DFT results

Q: What does DFT-PBE give for CdZnO2 in P3m1 (-2.25% biaxial strain in the (0001) plane, other dimensions held)?
A: The energy relative to the unstrained cell is 10.87 meV/atom and the mean in-plane stress, positive in tension is -5.404 GPa.

Task: estimate the GFN1-xTB (tight binding) result for In4AsN3 in P-43m (under uniaxial strain of -1.5% in the [001] direction).
Answer: energy relative to the unstrained cell 0.651 meV/atom and uniaxial stress, positive in tension -0.703 GPa

Task: estimate the DFT-PBEsol result for the yttrium lutetium oxide YLuO3 in P3m1 ((0001)-plane biaxial strain: -3%).
Answer: hole mass (harmonic mean over directions) 0.873 m_e

Q: What does DFT-PBEsol give for the hafnium tungsten nitride HfWN2 in P-6m2?
A: The formation energy is -0.9 eV per atom.

Q: What does MACE-MPA-0 (machine-learned potential) give for Ni3Fe intermetallic in I4/mmm (under uniaxial strain of +0.75% in the [110] direction)?
A: The volume is 11 Å³ per atom.
Experiment gives unstrained Ni3Fe (Pm-3m) a volume of 11.14 Å³/atom (diffraction).

Q: What does DFT (LDA) give for the hafnium titanium vanadium telluride HfTiVTe6 in P3m1 (in the HfZrVTe6 lattice)?
A: The density of states within about 0.2 eV of the Fermi level is 0.569 states/eV per atom, the spin polarisation near the Fermi level is 29.19 % and the largest spin moment on one atom is 1.136 μB.

Q: What does PBE+D3 give for trigonal tellurium in P3121?
A: The elastic constant C44 is 38.63 GPa, the Poisson's ratio (Hill average) is 0.226, the longitudinal speed of sound in a polycrystal is 3.035 km/s, the transverse speed of sound in a polycrystal is 1.806 km/s and the elastic Debye temperature is 184.9 K.
Experimentally, it has a C44 of 31.8 GPa (single crystal), a Poisson's ratio of 0.33 (hexagonal), a longitudinal speed of sound of 2610 m/s, a transverse speed of sound of 1.41 km/s (polycrystal, 98% dense, ultrasonic pulse-echo) and a Debye temperature of 152 K (calorimetric).

Task: estimate the DFT (LDA) result for the titanium zirconium molybdenum silicide Ti2ZrMoSi4 in Pm (under uniaxial strain of +2.4% in the [100] direction).
Answer: calculated band gap 0.0 eV